{"compound": "orthorhombic Al2Ir3Mn3Ta3Tl", "space_group": "#44", "system": "(001) biaxial strain, ε_∥ = -2.25%, ε_⊥ = 0", "method": "r2SCAN meta-GGA", "remark": "without LO-TO splitting", "ω_max(Γ) [cm^-1]": 355}
{"compound": "hexagonal titanium(III) nitride (TiN)", "space_group": "#189", "measured": "TiN (Fm-3m): volume = 9.51 Å³/atom (diffraction)", "method": "HISS", "volume [Å3/atom]": 10.2}
{"compound": "cubic zinc monoselenide (ZnSe)", "space_group": "#225", "system": "+3% (001) biaxial strain", "method": "HSE03", "lowest ω_opt(Γ) (< 0 if imaginary) [cm^-1]": -89.52}
{"compound": "Z-phase CrNTa", "space_group": "#129", "method": "rev-vdW-DF2", "density of states within about 0.2 eV of the Fermi energy [states/eV per atom]": 0.357}
{"compound": "trigonal AlIn5Sb6", "space_group": "#156", "method": "DFT (PBEsol)", "lowest ω_opt(Γ) (< 0 if imaginary) [cm^-1]": 22.33}
{"compound": "tetragonal Al2Se2Te", "space_group": "#109", "system": "under 2 GPa", "method": "DD-r2SCANH", "theoretical band gap [eV]": 3.73}
{"compound": "hexagonal Ga3Ge2Sc3Zn", "space_group": "#189", "method": "MACE-MPA-0 (machine-learned potential)", "remark": "without LO-TO splitting", "ω_max(Γ) [cm^-1]": 239}
{"compound": "monoclinic Hf3O8Sr2", "space_group": "#12", "system": "under 4.5 GPa", "method": "r2SCAN meta-GGA", "lowest ω_opt(Γ) (< 0 if imaginary) [cm^-1]": 88.04, "direction-averaged optical dielectric constant": 3.573, "mean long-wavelength refractive index": 1.890}
{"compound": "orthorhombic Cd3Cu", "space_group": "#25", "system": "at the lattice parameters of Ag3Cu", "method": "r2SCAN+D4", "density of states within about 0.2 eV of the Fermi energy [states/eV per atom]": 0.215}
{"compound": "tetragonal AuHf2Ni", "space_group": "#99", "system": "at the lattice parameters of Ti2NiAu", "method": "DFT (PBEsol)", "phonon resistivity ρ_ph perpendicular to c at T = 300 K [μΩ cm]": 12.04, "e-ph resistivity at 300 K (I ∥ c) [μΩ cm]": 13.80, "λ": 0.240, "electron MFP at 300 K [nm]": 10.37}
{"compound": "rhombohedral Br6PdSr", "space_group": "#148", "method": "DFT (PBEsol)", "remark": "doubtful: two programs disagree under PBEsol", "harmonic mean of the directional hole effective masses [m0]": 3.360}
{"compound": "rhombohedral Cd3Se2Sn2Te3", "space_group": "#160", "method": "AM05", "density of states within about 0.2 eV of the Fermi energy [states/eV per atom]": 0.185}